Computed values

InAl2NP2 [I-4m2]
functional: TPSSh
calculated band gap: 0.91 eV

Cs2PbBr4 [C2/m], +1% biaxial strain in the (010) plane
functional: DD-RSH-CAM
calculated band gap: 5.04 eV

Hf$_{2}$AuC [R3m], on the lattice of Nb2AuC
functional: HSE12s
calculated band gap: 0.00 eV

CoB [Cmcm]
functional: HISS
calculated band gap: 0.00 eV
experiment: CoB (Pnma): band gap 0 eV (a metal, no gap)

LaSc$_{3}$N$_{4}$ [P-43m]
functional: MN15
calculated band gap: 4.58 eV

wurtzite CdSe, -1% biaxial strain in the (10-10) plane
functional: LDA
calculated band gap: 0.42 eV
experiment: unstrained CdSe (wurtzite, P63mc): band gap 1.73 eV

LiZrPtIn [F-43m], +1% biaxial strain in the (001) plane
functional: HSE06
calculated band gap: 1.40 eV

3R-MoSe$_{2}$
functional: DD-RSH-CAM
calculated band gap: 1.34 eV
experiment: MoSe2 (R3m): optical gap 1.54 eV (nanostructure, 1 layer, photoluminescence)

CaAgSn$_{3}$ [I4mm], on the lattice of BaAgSn3
functional: HSE06
calculated band gap: 0.00 eV

Sn$_{2}$CN$_{4}$ [Aea2], +2.4% uniaxial strain along [001], other dimensions held
functional: DD-RSH-CAM
calculated band gap: 3.75 eV

Ti$_{3}$Ru$_{3}$Ir$_{2}$RhAl$_{3}$ [Imm2]
functional: GW (G0W0 from HSE06)
calculated band gap: 0.72 eV

In$_{7}$Sn$_{3}$ [C2/m]
functional: PBEsol
calculated band gap: 0.00 eV

ScCu$_{5}$S [P4/mmm]
functional: HSE06
calculated band gap: 0.00 eV

WSn2SSe5 [P3m1]
functional: HSEsol
calculated band gap: 0.00 eV

InGa6P4Sb3 [Cm]
functional: HSE06
calculated band gap: 0.76 eV

SiGeO$_{4}$ [P2$_{1}$2$_{1}$2]
functional: HSE06
calculated band gap: 5.53 eV

LaAlSeS [Pm], -0.8% biaxial strain in the (001) plane
functional: HSE06
calculated band gap: 0.67 eV

Al4AsSb3 [P-4m2], +2% uniaxial strain along [100]
functional: TPSS
calculated band gap: 0.92 eV

AgZr4InC2 [P-6m2]
functional: r2SCAN
calculated band gap: 0.00 eV

tetragonal zircon BiVO$_{4}$
functional: WC
calculated band gap: 2.61 eV

SrCaMgAsBi [Cmc2$_{1}$]
functional: HSE06
calculated band gap: 1.33 eV

Mn$_{2}$CdSi [P4/mmm]
functional: r2SCAN
calculated band gap: 0.00 eV

WOBr$_{4}$ [P1]
functional: r2SCAN+rVV10
calculated band gap: 1.27 eV

Cs$_{4}$InF$_{5}$ [I4]
functional: HSE06
calculated band gap: 4.54 eV

Hf$_{2}$PbGeO$_{8}$ [Cmm2]
functional: HSE03
calculated band gap: 2.65 eV

SnHg$_{2}$ZnTe$_{4}$ [R3m]
functional: r2SCAN
calculated band gap: 0.48 eV

PbGe [Pmma]
functional: HISS
calculated band gap: 0.00 eV

Al$_{2}$BPAs$_{2}$ [P3m1], at 3 GPa
functional: rev-vdW-DF2
calculated band gap: 0.51 eV

NaAlHfPbO$_{6}$ [R3]
functional: HISS+SOC
calculated band gap: 4.51 eV

rhombohedral Al4C3 [R-3m], +3% uniaxial strain along [11-20], other dimensions held
functional: evGW0@r2SCAN
calculated band gap: 1.83 eV
experiment: unstrained Al4C3 (R-3m): band gap 3.0 eV (approximate value)

AlSnTe$_{3}$ [P-31m], -2% biaxial strain in the (0001) plane
functional: LDA (VWN)
calculated band gap: 0.56 eV

Cs$_{2}$TeBr$_{4}$I$_{2}$ [I4/mmm]
functional: PBEsol
calculated band gap: 1.41 eV
experiment: Cs2TeBr4I2 (alloy, Fm-3m): optical gap 1.73 eV (300 K, UV-visible absorption onset)